Compound, Space group, System, Method, Remark, Result
half-Heusler RuNbSb, F-43m, -, r2SCAN+rVV10, -, magnetic moment 0.0 μ_B/atom
chalcopyrite CdSiAs2, -, -, an optimally tuned hybrid (PBE-based), -, tuned fraction of short-range exact exchange 25.6 %; spread of the Wannier function used for tuning 3.41 Å²
Ca3CdO4, Cmmm, -, r2SCAN, -, bulk modulus B0 123 GPa
orthorhombic SnLaSrSbO7, Imma, -, r2SCAN, -, mass density 6.34 g/cc; energy relative to competing phases -13 meV/atom; cohesive energy 5.44 eV/atom
YAl3C3, Pnma, -, r2SCAN, -, modulus of rigidity 144 GPa; elastic modulus (E) 336 GPa
triclinic Nb4Zr4CuLi11Te8O48, P1, -, r2SCANh, -, volume per atom 11 A^3/atom
orthorhombic La4SiTe3, Cmmm, (201) face, r2SCAN, "on (201), N next to La, H to La and Si", kinetic barrier to dissociative adsorption of NH3 gas with the r2SCAN meta-GGA 0.08 eV; r2SCAN E_act for NH3_ads dissociation 0.93 eV; transition-state (TS) energy for NH3 splitting at the r2SCAN level 0.08 eV; r²SCAN co-adsorption energy of adjacent NH3 fragments -0.69 eV
Nb3V9Au6C8, P31m, -, r2SCAN, -, mass density 10.32 g/cc; energy relative to competing phases 27 meV/atom; cohesive energy 5.97 eV/atom; DOS at EF 0.48 per eV per atom
tetragonal HfBaN2, P4/nmm, -, r2SCAN, -, volume per atom 18 A^3/atom
hexagonal Ga2Sc2ZnO7, P6_3mc, -, r2SCAN, -, heat of formation -2.7 eV/atom
monoclinic Zn3Be12Cu8Zr2Sc4, C2/m, -, r2SCAN, -, heat of formation -0.3 eV/atom
tetragonal AlNaSi2As4, I-4, -, HSE06, -, theoretical electronic band gap 1.4 eV
rhombohedral Sc3CuO6, R3, -, r2SCAN, -, bulk modulus B0 182 GPa
orthorhombic Be4TeS3, Pmc2_1, carriers: holes, "HSE06 with spin-orbit coupling where it matters, averaged at 300 K, over all directions", -, average hole effective mass (HSE06) 0.72 mₑ
Zr16Au17In15, Fmm2, -, r2SCAN, -, heat of formation -0.5 eV/atom
Hf3Nb3Mo3C8, P31m, -, r2SCAN, -, heat of formation -0.6 eV/atom
rhombohedral Ba4SrH4(CN2)3, R-3m, -, "PBEsol ΔSCF, scaled to measurement", -, "estimated E_abs (Ce³⁺, lowest 4f→5d) 3.11 eV"
rhombohedral ZrSr2GeO6, R-3, -, r2SCAN, -, mass density 5.82 g/cc; energy relative to competing phases 3 meV/atom; cohesive energy 6.07 eV/atom
triclinic Be4Sr3BaF16, P1, -, HSE06, -, theoretical electronic band gap 9.9 eV
hexagonal Ta2Ti4Ge3C4, P-6m2, "(0001) face, slab: large", RPBE, -, adsorption energy of atomic hydrogen at the GGA-RPBE level -0.26 eV
hexagonal ScHoB4, P6/mmm, -, r2SCAN, 4f moments left out, magnetic moment 0.0 μ_B/atom
trigonal Hg2Nb3B4, P-3m1, -, r2SCAN, -, heat of formation -0.5 eV/atom
trigonal Ta9Zr4C11, P-3m1, dilute Cu solute, r2SCAN, -, solution energy of Cu 2.20 eV; heat of solution of copper at its solubility limit 2.20 eV; volume change per Cu solute atom 8.6 Å^3; enthalpy of solution at saturation relative to that from the pure element 0.00 eV
triclinic NbHfO4, P-1, -, r2SCAN, -, heat of formation -3.3 eV/atom
MgFeGe2, Pbam, -, r2SCAN, -, magnetic moment 0.0 μ_B/atom
Cu4Mg4NiO9, C2/m, -, HSE06, -, theoretical electronic band gap 3.1 eV
tetragonal Pd2Co2Ta3, I4/mmm, (112) face, r2SCAN, -, work function 4.3 eV
FePtGa2, P21, -, r2SCAN, -, volume per atom 14 A^3/atom
LaAl4C3N, P-1, (210) surface, r2SCAN, -, r²SCAN adsorption energy E_ads of molecularly adsorbed CH4 -0.17 eV
orthorhombic PtIr, Pmmn, -, revTPSS, -, volume per atom 14 A^3/atom
hexagonal TlHf3B5, P-6m2, -, r2SCAN, -, heat of formation -0.9 eV/atom
Ti6Rh3Pd4GeAs6, R3, -, r2SCAN, -, modulus of rigidity 36 GPa; elastic modulus (E) 101 GPa